formula	symmetry	system	observed	functional	remark	result
Zn₃S₂Se	P3m1	biaxial ε_∥ = +1.2%, (112̄0) plane	-	DFT (PBE)	without LO-TO splitting	highest Γ-point phonon frequency 309 cm-1
MoSeTe	-	sheet, +0.75% in-plane uniaxial strain perpendicular to the shortest lattice vector	-	PET-OMat-S (machine-learned potential)	-	strain energy E_s 0.525 meV/atom; uniaxial membrane stress (negative in compression) 0.628 N/m
NbRuSe₄	P6̄m2	-	-	rev-vdW-DF2	-	DOS near E_F (about ±0.2 eV) 0.812 states/eV per atom
rhombohedral ZrPbO₃	R3m	-	ZrPbO3 (Pbam): density 8.3 g/cm³	DFT (PBE)	-	density ρ 7.638 g cm⁻³; avg. NN distance r_NN 2.124 Å; a 5.935 Å; unit-cell edge length c 7.407 Å; avg. NN distance at the Zr site (3 neighbors) 2.044 Å
ordered Ge₁.₅Si₁.₅C	P3m1	-	-	DFT-LDA	-	V/N 14.8 Å³ per atom
GaBP2	R3m	-	-	MACE-MPA-0 (machine-learned potential)	-	B_0 95 GPa
BiSb₅Te₉	Cm	+2.4% equibiaxial strain in (001), other strain components zero	-	PBE+D3(BJ)	-	strain energy E_s 10.71 meV/atom; average in-plane stress (tensile positive) 2.131 GPa
PtS	P42/mmc	+3.6% shear strain between [110] and [001]	unstrained PtS (P42/mmc): optical gap 0.8 eV (298 K)	HSE06@PBE	-	calculated band gap E_g 1.56 eV
Cd₃S₂Se	P3m1	biaxial ε_∥ = -2%, (0001) plane	-	PET-MAD-S 1.6+D3(BJ) (machine-learned potential)	-	strain energy E_s 5.840 meV/atom; average in-plane stress (tensile positive) -1.812 GPa
Zr₃N₂O₃	Cmcm	-	-	PBE0	-	calculated band gap E_g 4.89 eV
Sn₃CuO₄	-	sheet, +3% in-plane uniaxial strain perpendicular to the shortest lattice vector	-	DFT (PBEsol)	doubtful	DOS near E_F (about ±0.2 eV) 0.220 states/eV per atom
monoclinic WP₂	-	+2.4% [001] uniaxial strain, lateral dimensions fixed	-	r2SCAN meta-GGA	-	DOS near E_F (about ±0.2 eV) 0.251 states/eV per atom; strain energy E_s 10.02 meV/atom; tension-positive uniaxial stress 8.981 GPa
LaH₂F	P6/mmm	ε_[112̄0] = -1%, uniaxial	-	DFT (PBEsol)	-	softest optical mode frequency at q = 0 (negative if unstable) 50.18 cm-1; average electronic part of the relative permittivity 3.975
brookite TiO₂	Pbca	-	formation enthalpy -941.8 kJ/mol (brookite, 298 K)	DFT-LDA	-	formation energy from the elements -3.40 eV atom⁻¹
Ti₄B₃C	Pm	-	-	DFT (PBE)	-	DOS near E_F (about ±0.2 eV) 0.468 states/eV per atom
β-HGaO₂	-	-	HGaO2 (Pnma): formation enthalpy -705.1 kJ/mol (powder, from solubility measurements and heat-capacity entropy)	MACE-MPA-0 (machine-learned potential)	-	formation energy from the elements -1.71 eV atom⁻¹
stannite-type FeCu₂GeSe₄	-	-	-	HSE06 hybrid DFT	-	calculated band gap E_g 1.08 eV
AlSc₂As₃	Immm	-	-	DFT (PBE)	-	V/N 20.1 Å³ per atom
ordered Sn₀.₄Si₀.₆	Cm	biaxial ε_∥ = -1%, (001) plane	-	DFT (PBEsol)	-	V/N 25.0 Å³ per atom
ZrSiSe4	Cmmm	-	-	SevenNet-l3i5 (machine-learned potential)	-	formation energy from the elements -0.63 eV atom⁻¹
Cu2SnO4	I-42m	-	-	SevenNet-l3i5 (machine-learned potential)	doubtful: it relaxed to a cell whose proportions differ from the given one's by over 8%	C44 8.85 GPa; Hill-averaged Poisson ratio 0.372; isotropic aggregate V_P 3.883 km s⁻¹; shear sound speed (polycrystalline) 1.753 km s⁻¹; Debye temperature from elastic constants 248.0 K
WSiC₂	P3m1	-	-	DFT (PBEsol)	-	Debye temperature from elastic constants 532.0 K
W₃Se₅S	-	sheet	-	DFT (PBE)	-	avg. NN distance r_NN 2.490 Å; thickness t measured between outermost atomic centres 3.409 Å; a 5.706 Å; avg. NN distance at the W site (6 neighbors) 2.526 Å
Ta4NbC5	I4/mmm	at 8 GPa	-	optB88-vdW	-	V/N 11.0 Å³ per atom
ordered Li₄Si₀.₅Ge₀.₅O₄	Amm2	ε_[010] = +0.8%, uniaxial	-	DFT (PBEsol)	-	harmonic mean of the directional hole effective masses 2.721 m_0; strain energy E_s 0.180 meV/atom; tension-positive uniaxial stress 1.147 GPa
ordered MgCl₁.₅Br₀.₅	P3m1	-	-	PBE+D3(BJ)	-	C13 6.72 GPa; C33 21.97 GPa; C44 4.96 GPa
SnMnCu₂S₄	I4̄2m	keeping the Cu₂MnSnSe₄ lattice	-	RPBE	doubtful	DOS near E_F (about ±0.2 eV) 0.096 states/eV per atom; spin polarization around the Fermi energy 22.16 %
ordered Hf₀.₅Zr₀.₅O₂	Pmmn	biaxial ε_∥ = -1.6%, (001) plane	-	MACE-MPA-0 (machine-learned potential)	-	strain energy E_s 10.14 meV/atom; average in-plane stress (tensile positive) -8.998 GPa
RuCo7	Cmm2	-	-	DFT (PBE)	-	V/N 11.2 Å³ per atom
SnSiO4	Imm2	-	-	DFT (PBE)	-	formation energy from the elements -1.86 eV atom⁻¹
Ni₈CoPt₃	Pmmm	-	-	PET-OMat-S (machine-learned potential)	-	formation energy from the elements -0.07 eV atom⁻¹
Ni₆Ge₂P	P6̄2m	at a pressure of 2 GPa	-	DFT (PBEsol)	-	(V − V_0)/V_0 -0.971 %